Calculated properties

Task: estimate the PBEsol result for BeZn$_2$S$_3$ in P3m1 (biaxially strained by +3% in the (10-10) plane).
Answer: computed minimum direct band gap 2.331 eV

Task: estimate the PBEsol result for InAlP$_2$ in P3m1.
Answer: computed minimum direct band gap 1.539 eV
When In0.5Al0.5P (zincblende random alloy, F-43m) is measured, the smallest direct gap is 2.6 eV (film, low-temperature optical absorption).

Task: estimate the HSE06 result for BaSe in Fm-3m (fixed PbSe cell).
Answer: computed minimum direct band gap 2.309 eV
Experimentally, unstrained BaSe (NaCl structure, Fm-3m) has a smallest direct gap of 3.66 eV (2 K, at X).

Task: estimate the PBE0@PBE result for CaCN$_2$ in R-3m.
Answer: computed minimum direct band gap 6.402 eV